carbon diselenide in Cmce, at 3 GPa / HSE06+D3 (remark: doubtful: two programs disagree under rVV10) / softest optical mode frequency at q = 0 (negative if unstable): 42.71 cm⁻¹
beryllium mercury telluride (Be$_{3}$HgTe$_{4}$) in P$\bar{4}$3m, -1.5% biaxial strain in the (110) plane / DFT (LDA) / strain energy: 3.880 meV atom⁻¹ / ⟨σ$_{∥}$⟩ (tension positive): -1.727 GPa
RbZn$_{2}$BO$_{3}$Cl$_{2}$ in R32 / DFT-PBEsol / ΔE$_{f}$: -1.87 eV per atom
intermetallic MgZrRu$_{4}$ in F$\bar{4}$3m, +1% biaxial strain in the (001) plane / r2SCAN+D3(BJ)-ATM / mean atomic volume: 16.0 Å^3/atom
SBr in Aea2, at 2 GPa / rVV10 (remark: doubtful: it relaxed to a cell whose proportions differ from the given one's by over 8%) / softest optical mode frequency at q = 0 (negative if unstable): 38.57 cm⁻¹
hafnium tantalum niobium nitride (Hf$_{2}$TaNb$_{3}$N$_{6}$) in R32 / DFT-HSE06 (remark: doubtful: it includes the strain energy of another functional's geometry) / ΔE$_{f}$: -1.37 eV per atom
intermetallic Zr$_{4}$ZnSn in I422 / DFT-PBEsol (remark: without LO-TO splitting) / highest Γ-point phonon frequency: 238 cm⁻¹
SrLaYF8 in C2 / DFT-PBEsol / mean atomic volume: 14.0 Å^3/atom
InAl$_{3}$Ga$_{3}$P$_{4}$Sb$_{3}$ in Cm / DFT-PBEsol (remark: doubtful: the gap is so narrow that the bands may be inverted) / harmonic mean of the directional hole effective masses: 0.299 m_0
copper tin chloride (Cu$_{2}$SnCl$_{6}$) in R$\bar{3}$ / DFT-r2SCAN / electron effective mass m*: 0.53 m_0
barium zinc oxide (Ba$_{3}$ZnO) in Pm$\bar{3}$m / AM05 / mean atomic volume: 31.5 Å^3/atom
calcium strontium chloride (Ca$_{2}$SrCl$_{6}$) in P$\bar{6}$2m / r2SCAN+SOC (remark: doubtful) / harmonic mean of the directional hole effective masses: 1.124 m_0
europium silver silicide (EuAg$_{2}$Si$_{2}$) in I4/mmm / DFT-HSE06 / calculated E$_{g}$: 0.00 eV
intermetallic AlTiPt$_{6}$ in P4/mmm / EAM (force field) / mean atomic volume: 15.2 Å^3/atom
cadmium sulfide in P3$_{1}$21 / DFT-HSE06 (remark: doubtful; without LO-TO splitting) / highest Γ-point phonon frequency: 299 cm⁻¹ [observed: CdS (F-43m): highest zone-centre phonon 246 cm⁻¹ (film, 4.1 nm, 100 K, in situ resonant Raman)]
intermetallic RuZn$_{2}$ in P4/mmm / PBEsol+SOC (remark: doubtful) / DOS near E$_{F}$ (about ±0.2 eV): 0.644 states/eV per atom
CaAlBiO in P63mc / DFT-HSE06 / calculated direct gap E$_{g}$,dir: 1.427 eV
CsRb$_{2}$At$_{3}$ in P$\bar{3}$m1, -0.5% biaxial strain in the (0001) plane / AM05 / mean atomic volume: 58.1 Å^3/atom
cesium rubidium selenide (Cs$_{3}$Rb$_{5}$Se$_{4}$) in Pm / HLE16 / mean electronic dielectric constant ε$_{∞}$: 2.955 / long-wavelength index of refraction (isotropic average): 1.719
intermetallic IrIn$_{6}$ in P4/mmm, -2% biaxial strain in the (001) plane / r2SCAN+D3(BJ) / DOS near E$_{F}$ (about ±0.2 eV): 0.449 states/eV per atom / ⟨σ$_{∥}$⟩ (tension positive): -1.744 GPa
niobium rhodium tin antimonide (Nb$_{4}$Rh$_{4}$Sn$_{3}$Sb) in P$\bar{4}$3m, +0.5% biaxial strain in the (111) plane / DFT-HSE06 / mean atomic volume: 19.4 Å^3/atom
CrGaNbVO$_{8}$ in Cm / PBEsol+U (remark: doubtful: it includes the strain energy of another functional's geometry) / enthalpy of mixing ΔH$_{mix}$ from the C2/m end members CrGaV$_{2}$O$_{8}$ and CrGaNb$_{2}$O$_{8}$: 8.614 meV atom⁻¹
half-Heusler titanium cobalt antimonide, +1.6% biaxial strain in the (001) plane / PBE0 / calculated E$_{g}$: 2.07 eV
magnesium tin oxide (MgSnO$_{2}$) in I4mm, +0.5% biaxial strain in the (100) plane / DFT (LDA) / mean atomic volume: 16.5 Å^3/atom